Simulation summary

Q: What does PET-OMat-S (machine-learned potential) give for SnPbSeTe in R3̄m (remark: without LO-TO splitting)?
A: The highest phonon wavenumber at q = 0 (without LO–TO splitting) is 148 cm-1.

Q: What does HSE06 give for WAl₂O₆ in P3̄1m (at 5 gigapascals)?
A: The theoretical energy band gap is 3.85 eV.

Task: estimate the HSE12 result for CuCN₂ in P2₁/c.
Answer: theoretical energy band gap 0.00 eV

Q: What does HSE06+D3 give for SnZrBr₈ in P2?
A: The theoretical energy band gap is 2.84 eV.

Task: estimate the PBEsol result for Pt₂NaSe₃ in R3̄m (remark: without LO-TO splitting).
Answer: highest phonon wavenumber at q = 0 (without LO–TO splitting) 230 cm-1

Task: estimate the r2SCAN result for Cs2Hg3Zr2S8 in P-1.
Answer: mean atomic volume 30.3 Å3/atom

Q: What does HSE06 give for CaH₄O₂Br₂ in C2/m?
A: The theoretical energy band gap is 6.02 eV.

Q: What does r2SCAN give for CuMoTiHf in Imm2?
A: The mean atomic volume is 16.2 Å3/atom.

Task: estimate the rVV10 result for CaN₂Cl₂ in C2/m (remark: without LO-TO splitting).
Answer: highest phonon wavenumber at q = 0 (without LO–TO splitting) 2311 cm-1

Task: estimate the PBEsol result for ordered ZrGa₀.₅Al₁.₅ in R3̄m (remark: without LO-TO splitting).
Answer: highest phonon wavenumber at q = 0 (without LO–TO splitting) 467 cm-1

Q: What does PBEsol give for RhIrTiMg in F4̄3m?
A: The mean atomic volume is 14.3 Å3/atom.

Q: What does r2SCAN give for SnAg₂Au₂Sb in I4mm?
A: The theoretical energy band gap is 0.00 eV.

Q: What does DD-r2SCANH give for Zn₃PbTeSSe₂ in Cm?
A: The theoretical energy band gap is 2.07 eV.

Task: estimate the HSE06 result for CaLaPdAu in F-43m.
Answer: mean atomic volume 24.6 Å3/atom

Task: estimate the PBEsol result for Ag₂YSi₂ in Fmmm.
Answer: theoretical energy band gap 0.00 eV

Q: What does SCAN+rVV10 give for Al₂N in R3̄m?
A: The mean atomic volume is 10.8 Å3/atom.

Task: estimate the LDA result for InAg₂LaO₄ in P3̄m1 (remark: doubtful).
Answer: reciprocal of the direction-averaged inverse hole effective mass 2.383 m₀

Q: What does PET-OMat-S (machine-learned potential) give for CaIn2P2 in R-3m?
A: The heat of formation is -0.61 eV/atom.

In experiments on unstrained Co2Si (Pnma), the volume is 10.89 Å³/atom (diffraction).
Task: estimate the r2SCAN+rVV10 result for Co2Si in Fm-3m (-1% biaxial strain in the (001) plane).
Answer: mean atomic volume 11.7 Å3/atom

Q: What does AM05 give for InPt₂CdBa in F222?
A: The mean atomic volume is 23.4 Å3/atom.

Q: What does HSE06 give for ordered Cd₀.₅Zn₀.₅CuO₂ in P4̄2m (remark: doubtful: the cell and its end members may not have kept one structure)?
A: The excess enthalpy over a mechanical mixture of P4̄3m Cd₃ZnO₄ and P4̄3m Cu₃ZnO₄ is -222.2 meV/atom.

Q: What does PBEsol give for ordered ZnS₀.₂₅Se₀.₂₅Te₀.₅ in P3m1 (remark: without LO-TO splitting)?
A: The highest phonon wavenumber at q = 0 (without LO–TO splitting) is 308 cm-1.

Q: What does MACE-MPA-0 (machine-learned potential) give for In₄ZnP₄S in R3m (remark: without LO-TO splitting)?
A: The highest phonon wavenumber at q = 0 (without LO–TO splitting) is 338 cm-1.

Q: What does LDA give for MoPd3Zn2 in P4/mmm (remark: doubtful: it includes the strain energy of another functional's geometry)?
A: The heat of formation is -0.44 eV/atom.

Q: What does LDA give for Au₂CaP in Cm?
A: The heat of formation is -0.57 eV/atom.

Task: estimate the PET-MAD-S 1.6+D3(BJ) (machine-learned potential) result for InAl3N4 in P3m1 (+2.4% biaxial strain in the (0001) plane, other dimensions held).
Answer: energy difference ΔE with respect to the unstrained lattice 17.76 meV/atom and mean in-plane stress σ∥ (positive = tensile) 9.828 GPa

Task: estimate the HSE06 result for CuK₂F₂Br₂ in C2/m (remark: doubtful: two programs disagree under PBEsol).
Answer: mean Cu-site bond distance (CN = 2) 1.842 Å

Q: What does rVV10 give for WTaSe₃S in Pm (-1.5% isotropic strain within the (001) plane)?
A: The mean atomic volume is 20.8 Å3/atom.

Task: estimate the SOGGA11 result for RbCeS2 in R-3m.
Answer: net magnetization 0.25 μB per atom

Q: What does optB88-vdW give for Ge in Cmcm?
A: The electronic density of states near the Fermi level (within about 0.2 eV) is 0.478 states/eV per atom and the Fermi velocity averaged over the Fermi surface is 12.90 10⁵ m/s.

Task: estimate the PBEsol result for ordered Sc₀.₅In₀.₅N in I4₁/amd.
Answer: lowest optical phonon frequency at Γ (imaginary shown as negative) 140.6 cm-1, ⟨ε∞⟩ 9.540, average κL at room temperature 12.15 W/mK, 300 K lattice thermal conductivity (LTC) transverse to the c axis 12.52 W/mK, lattice thermal conductivity κL along c at room temperature 11.40 W/mK and average κL at room temperature (isotopically pure) 12.16 W/mK

Task: estimate the r2SCAN result for ordered KCuSe₀.₂₅S₀.₇₅ in Imm2 (+1.2% isotropic strain within the (010) plane).
Answer: lowest optical phonon frequency at Γ (imaginary shown as negative) 59.90 cm-1